{"compound": "MgHfIr2", "space_group": "No. 225", "method": "GGA-PBEsol", "VRH Poisson's ratio": 0.285, "longitudinal acoustic velocity (polycrystalline average) [km s⁻¹]": 4.714, "S-wave velocity of the polycrystalline material [km s⁻¹]": 2.586, "elastic Debye temperature θD [K]": 342.4}
{"compound": "LuCuO2", "space_group": "No. 194", "method": "r²SCAN", "remark": "without LO-TO splitting", "highest-frequency Γ mode without LO–TO splitting [cm^-1]": 743}
{"compound": "In4Sn", "space_group": "No. 12", "system": "-0.75% biaxial strain in the (001) plane", "method": "r²SCAN", "a-axis length [Å]": 5.548, "unit-cell parameter b [Å]": 3.464, "c lattice constant [Å]": 13.65, "density [g/cc]": 7.320, "average nearest-neighbor distance [Å]": 3.259, "distance from indium to the closest atom in its first coordination shell [Å]": 3.251}
{"compound": "YGe2NbO8", "space_group": "I-4", "system": "on the lattice of ScGe2NbO8", "method": "CAM-B3LYP", "theoretical lowest direct band-gap energy E_dir [eV]": 8.027}
{"compound": "TiRuRhGe", "space_group": "F-43m", "method": "HSE", "remark": "doubtful: the cell is unstable against strain in DFT", "elastic stiffness constant C11 [GPa]": -66.01, "elastic stiffness constant C12 [GPa]": 393.6, "elastic stiffness constant C44 [GPa]": 91.95}
{"compound": "L12 Ag3Mg", "space_group": "Pm-3m", "method": "r²SCAN", "lowest optical-branch frequency at the BZ center (negative for an imaginary mode) [cm^-1]": 100.5}
{"compound": "SrCu", "space_group": "No. 63", "method": "HSE", "lowest optical-branch frequency at the BZ center (negative for an imaginary mode) [cm^-1]": 93.10}
{"compound": "ZrPtAl", "space_group": "No. 189", "method": "r²SCAN", "remark": "doubtful: it relaxed to a cell whose proportions differ from the given one's by over 8%", "density of states within about 0.2 eV of the Fermi energy [states/eV per atom]": 0.606}
{"compound": "Pt2CuAl", "space_group": "I4/mmm", "method": "LDA", "density of states within about 0.2 eV of the Fermi energy [states/eV per atom]": 0.239, "average band velocity magnitude at EF [10⁵ m/s]": 9.663}
{"compound": "Ba2In2O5", "space_group": "Ima2", "system": "-1.2% uniaxial strain along [100]", "method": "HSE", "theoretical lowest direct band-gap energy E_dir [eV]": 2.241, "expt.": "Ba2In2O5 (Ima2): optical gap = 2.94 eV (at an unstated temperature, by diffuse reflectance spectroscopy, on a polycrystal)"}
{"compound": "MnGa", "space_group": "P213", "system": "at 5 GPa", "method": "SOGGA", "theoretical band gap [eV]": 0.00}
{"compound": "platinum diantimonide (PtSb2)", "space_group": "No. 58", "method": "GGA-PBEsol", "density of states within about 0.2 eV of the Fermi energy [states/eV per atom]": 0.249}
{"compound": "Ga2Al2S2Te3Se", "space_group": "No. 1", "method": "r²SCAN", "directional harmonic mean hole mass ⟨1/mh*⟩⁻¹ [m_0]": 0.545, "maximum phonon frequency at Γ (simulation cell) [cm^-1]": 468.6, "mixing energy relative to GaAlSSe2 and GaAlSTe2 in the Cc structure [meV atom⁻¹]": 11.01}
{"compound": "NaInTe2", "space_group": "No. 115", "method": "PBEsol+D3(BJ)", "electron effective mass [m_0]": 0.14}
{"compound": "Sb4Se2S", "space_group": "No. 166", "system": "at 1.5 GPa", "method": "LDA", "cell volume per atom [Å³/atom]": 25.2}
{"compound": "Ba4SbBiO", "space_group": "No. 107", "method": "HSE", "electron effective mass [m_0]": 0.23}
{"compound": "CdSnO2", "space_group": "I-42d", "method": "MACE-MPA-0 (machine-learned potential)", "lowest optical-branch frequency at the BZ center (negative for an imaginary mode) [cm^-1]": -113.5}
{"compound": "In3AlAsSb3", "space_group": "No. 6", "method": "MACE-MPA-0 (machine-learned potential)", "remark": "without LO-TO splitting", "highest-frequency Γ mode without LO–TO splitting [cm^-1]": 300}
{"compound": "Sn7S5SeTe", "space_group": "No. 160", "method": "GGA-PBEsol", "elastic stiffness constant C44 [GPa]": 51.44, "VRH Poisson's ratio": 0.267, "longitudinal acoustic velocity (polycrystalline average) [km s⁻¹]": 4.203, "S-wave velocity of the polycrystalline material [km s⁻¹]": 2.370, "elastic Debye temperature θD [K]": 268.5}
{"compound": "NaAg3TiS4", "space_group": "No. 215", "method": "GGA-PBEsol", "lowest optical-branch frequency at the BZ center (negative for an imaginary mode) [cm^-1]": 41.92, "ε∞ (isotropic average)": 5.637, "orientation-averaged phonon thermal conductivity at 300 K [W/(m K)]": 2.287, "orientation-averaged phonon thermal conductivity at 300 K for isotopically pure material [W/(m K)]": 2.293, "long-wavelength index of refraction (isotropic average)": 2.374, "optical anisotropy Δn (ne − no)": 0.000}
{"compound": "SnSi2Ge2", "space_group": "Cm", "method": "PET-OMAD-S (machine-learned potential)", "Voigt–Reuss–Hill shear modulus [GPa]": 34.74, "aggregate Young's modulus Y (VRH) [GPa]": 88.51, "maximum phonon frequency at Γ (simulation cell) [cm^-1]": 386.9, "mixing energy relative to SnSi4 and SnGe4 in the C2/m structure [meV atom⁻¹]": 9.266, "VRH Poisson's ratio": 0.274, "Vickers hardness (empirical model) [GPa]": 5.246}
{"compound": "Hf4PtZn", "space_group": "P4/mmm", "method": "PET-MAD-S 1.6 (machine-learned potential)", "remark": "without LO-TO splitting", "highest-frequency Γ mode without LO–TO splitting [cm^-1]": 162}
{"compound": "SrRu2O6", "space_group": "P-31m", "method": "r²SCAN", "cell volume per atom [Å³/atom]": 13.6}
{"compound": "NbMoN2", "space_group": "No. 58", "method": "OFR2", "theoretical band gap [eV]": 0.00}
{"compound": "AuNi2Zn", "space_group": "I-4m2", "method": "PET-OMat-S (machine-learned potential)", "lowest optical-branch frequency at the BZ center (negative for an imaginary mode) [cm^-1]": 118.3}
{"compound": "silver thioaluminate (AgAlS2)", "space_group": "No. 166", "system": "-3.6% uniaxial strain along [1-100]", "method": "r²SCAN", "remark": "without LO-TO splitting", "highest-frequency Γ mode without LO–TO splitting [cm^-1]": 472}
{"compound": "wurtzite gallium monoarsenide", "method": "rMS-RPBEl", "cell volume per atom [Å³/atom]": 23.4, "expt.": "GaAs (F-43m): volume = 22.59 Å³/atom (diffraction)"}
{"compound": "Rb2AsAgCl6", "space_group": "Fm-3m", "method": "HSE", "remark": "without LO-TO splitting", "highest-frequency Γ mode without LO–TO splitting [cm^-1]": 281}
{"compound": "SrPbHf2S4O2", "space_group": "Imm2", "method": "r²SCAN", "Voigt–Reuss–Hill shear modulus [GPa]": 39.84, "aggregate Young's modulus Y (VRH) [GPa]": 102.7, "maximum phonon frequency at Γ (simulation cell) [cm^-1]": 734.6, "VRH Poisson's ratio": 0.288, "longitudinal acoustic velocity (polycrystalline average) [km s⁻¹]": 4.535, "S-wave velocity of the polycrystalline material [km s⁻¹]": 2.474}
{"compound": "KGaGeSeS3", "space_group": "P1", "method": "GGA-PBEsol", "directional harmonic mean hole mass ⟨1/mh*⟩⁻¹ [m_0]": 1.874, "Voigt–Reuss–Hill shear modulus [GPa]": 11.99, "aggregate Young's modulus Y (VRH) [GPa]": 30.34, "maximum phonon frequency at Γ (simulation cell) [cm^-1]": 379.2, "mixing energy relative to KGaGeS4 and KGaGeSe4 in the I-4 structure [meV atom⁻¹]": 2.511, "VRH Poisson's ratio": 0.266}
{"compound": "NaRhSe2", "space_group": "No. 166", "method": "WC", "theoretical lowest direct band-gap energy E_dir [eV]": 0.655}
{"compound": "Ti2CuB2", "space_group": "No. 65", "method": "PET-OMAD-S (machine-learned potential)", "bulk modulus B [GPa]": 177}